Calculated properties

compound, space group, case, theory, remark, formation energy [eV/atom], measured
Hf2ZrNi4Sb4, "I-42m, No. 121", -, r²SCAN, -, -0.69, -
Mn2Co3Si, "P-3m1, No. 164", -, rMS-RPBEl, doubtful: it includes the strain energy of another functional's geometry, -0.42, -
GaAl5P4As2, "Cm, No. 8", -, PBEsol, -, -0.49, -
CoMgGe, "P4/nmm, No. 129", -, r²SCAN, -, -0.23, -
tetragonal BaTiO3, P4mm, -, PBEsol, -, -3.26, "formation enthalpy = -3.441 eV/atom (298 K, Barin's thermochemical tables)"
TaMo2WTe8, "Imm2, No. 44", -, rVV10, -, -0.13, -
MnFe4Pt2Ni, "P2/m, No. 10", P2/m ordered phase, r²SCAN, -, -0.22, -
Y2CrNiGe4, "Amm2, No. 38", -, r²SCAN, not the ground state, -0.56, -
LiCoSi2O6, "R3, No. 146", -, RPA@r²SCAN, -, -2.34, -
YNi2Ga, "P63/mmc, No. 194", -, AM05, doubtful: it includes the strain energy of another functional's geometry, -0.53, -
Ti4AuAsP2, P-6m2, -, MACE-MPA-0 (machine-learned potential), -, -0.89, -
SrPbCr2O8, "I-4m2, No. 119", -, LAK, -, -2.16, -
YNi3, "R-3m, No. 166", -, SevenNet-l3i5 (machine-learned potential), -, -0.42, -
Cs2PbCl5Br, "I4mm, No. 107", -, PBEsol, -, -1.41, -
Pd4GeSi, "P4/mmm, No. 123", -, r²SCAN, -, -0.54, -
Cd4Zn2S3Te3, P3m1, -, r²SCAN, -, -0.68, -
ReCoGe, "P-62m, No. 189", -, PET-OMat-S (machine-learned potential), -, 0.11, -
LaPdAs, "I41md, No. 109", -, BEEF-vdW, -, -1.19, -
MgHg2Be2Se5, I-4m2, -, PBEsol, -, -0.56, -
Tl2CdPbS4, P4/nbm, -, r²SCAN, -, -0.43, -
GaAl4P5, "I-4m2, No. 119", -, r²SCAN, -, -0.70, -
CdZnO2, "I41/amd, No. 141", -, r²SCAN, -, -1.36, -
MgRuO4, "I41/a, No. 88", -, PBEsol, doubtful, -1.38, -
Pb2CuO2ClBr, "I4mm, No. 107", -, AM05, -, -0.97, -